Simulation summary

Crystal & Symmetry & Case & Functional & Remark & Computed bandgap [eV] & measured \\
\hline
orthorhombic Ta$_3$VCo$_2$ & Fmm2 & +1.5% [001] uniaxial strain, lateral dimensions fixed & r2SCAN+SOC & - & 0.00 & - \\
tetragonal Hf$_2$Sn & I4/mmm & -1.5% equibiaxial strain in (001) & DFT-r2SCAN & - & 0.00 & - \\
GeH3Cl & Cmc21 & -1% biaxial strain in the (001) plane & rVV10 & - & 4.22 & - \\
monoclinic SnNi$_2$SeS$_2$ & C2/m & - & DFT-HSE06 & - & 0.00 & - \\
tetragonal USb$_2$ & P4/nmm & - & HSE12 & not the ground state & 0.00 & band gap = 0 eV (a metal, no gap) \\
3R-AgAlO$_2$ & - & +1.5% strain applied along the [11$\bar{2}$0] axis & DFT-HSE06 & - & 2.87 & unstrained AgAlO2 (3-layer polytype, R-3m): band gap = 3.2 eV (powder, diffuse reflectance) \\
Cd3HgS3Se & P4/mmm & - & sX-LDA & - & 0.00 & - \\
monoclinic Lu$_2$ScNbO$_7$ & Cm & - & DFT-r2SCAN & - & 4.50 & - \\
tetragonal Ir$_3$Si & I4/mcm & +1.5% equibiaxial strain in (001) & DFT-PBEsol & - & 0.00 & - \\
tetragonal CoNi$_3$Ge$_2$ & P4mm & +0.8% equibiaxial strain in (001) & WC & - & 0.00 & - \\
LiBa4Bi3O12 & Im-3m & on the lattice of LiBa4Ta3O12 & GW (G0W0 from r2SCAN) & - & 2.56 & - \\
W4Fe & I4/m & on the lattice of Cr4Fe & r2SCAN-L & - & 0.00 & - \\